Simulation summary

Task: estimate the DFT (PBEsol) result for ZnS (P6₃/mmc, no. 194).
Answer: atomic volume 16.0 Å^3/atom
In experiments on ZnS (P63mc), the volume is 19.81 Å³/atom (diffraction).

Task: estimate the HSE06@PBE result for AgLaNCl (R3m, no. 160) (under biaxial strain of +3% in the (0001) plane).
Answer: calculated band gap Eg 2.76 eV

Q: What does PBE+D3 give for Al2SeS (P-6m2) (on the lattice of Ga2SeS)?
A: The calculated lowest direct bandgap is 1.915 eV.

Task: estimate the DFT (PBEsol) result for ordered TlMg₀.₅Zn₀.₅H₃ (Fm-3m, no. 225) (under biaxial strain of +0.8% in the (110) plane).
Answer: density 6.946 g/cm³, mean nearest-neighbour distance 2.056 Å, min. Tl–1NN distance 2.752 Å, longest Tl bond length in the first coordination shell 2.787 Å and relative change in the (110) interplanar spacing -0.441 %

Q: What does PET-OMat-S (machine-learned potential) give for Ru₄GePb (P-6, no. 174) (remark: without LO-TO splitting)?
A: The top zone-centre optical mode is 326 cm-1.

Task: estimate the revTPSS result for LaFe3B4O12 (R32) (remark: not the ground state).
Answer: highest spin moment of any atom 4.094 Bohr magnetons

Task: estimate the PET-MAD-S 1.6 (machine-learned potential) result for KAgBr₂ (P-3m1, no. 164).
Answer: Voigt–Reuss–Hill shear modulus 8.68 GPa, isotropic Young's modulus in the Voigt–Reuss–Hill (VRH) scheme 23.45 GPa, elastic modulus C11 38.54 GPa, elastic modulus C12 20.38 GPa, elastic modulus C13 18.40 GPa and elastic modulus C33 44.88 GPa

Q: What does PET-OMat-S (machine-learned potential) give for KCdCO3F (P-6m2)?
A: The atomic volume is 14.7 Å^3/atom.
Experimentally, KCdCO3F (P-6m2) has a volume of 14.44 Å³/atom (293 K, diffraction).

Task: estimate the DFT (PBE) result for anatase TiO₂ (I4₁/amd, no. 141) (under biaxial strain of -1.5% in the (001) plane).
Answer: frequency of the lowest Γ-point optical mode (negative values denote imaginary frequencies) 142.8 cm-1, mean electronic dielectric constant ε∞ 6.599, zero-frequency electronic refractive index (directional average) 2.569 and birefringence Δn (ne − no) -0.120
In experiments on unstrained TiO2 (anatase, I41/amd), the electronic permittivity is 6.25 (single crystal, from square of refractive index), the refractive index is 2.6 (at 589 nm, single value) and the size of the birefringence is 0.073 (at 589 nm, uniaxial negative).

Q: What does DFT (r2SCAN) give for MgPbSn (Fmmm)?
A: The calculated band gap Eg is 0.00 eV.

Task: estimate the PET-MAD-S 1.6 (machine-learned potential) result for ordered Si₀.₅Ge₀.₅ (P-3m1, no. 164).
Answer: atomic volume 21.4 Å^3/atom

Q: What does DFT (r2SCAN) give for Hf₃Nb₃C₂N₄ (C2/m, no. 12) (50% unlike-species pairs, C2/m ordering)?
A: The electronic DOS in a window of about ±0.4 eV centered on the Fermi energy is 0.333 states/eV per atom.